Computed values

NaAuSe₂ (space group P4/mbm, #127); HSEsol; computed E_gap 1.22 eV
Ac₃SbSe₃ (space group R3c, #161); r²SCAN+rVV10; net spin moment 0.00 Bohr magnetons per atom
Cs₄BTe₂I₃ (space group C2/m, #12); DFT (r2SCAN); V/N 46.7 Å³ per atom
Li₄SiO₄ (space group R3m, #160); hybrid DFT (HSE06); computed E_gap 6.95 eV
LiAlO2 (space group P41212); DFT (r2SCAN); enthalpy of formation -2.97 eV/atom; vs measured: formation enthalpy -1190 kJ/mol (298 K, Kubaschewski's thermochemical tables)
Rb₂AsTe₃ (space group P1̄, #2); r²SCAN+rVV10; V/N 39.8 Å³ per atom
CaAuBi (space group R3m, #160); DFT (r2SCAN); computed E_gap 0.00 eV
CaBi2Te4 (space group Pnma); hybrid DFT (HSE06); computed smallest valence-to-conduction band separation at the same k-point 1.40 eV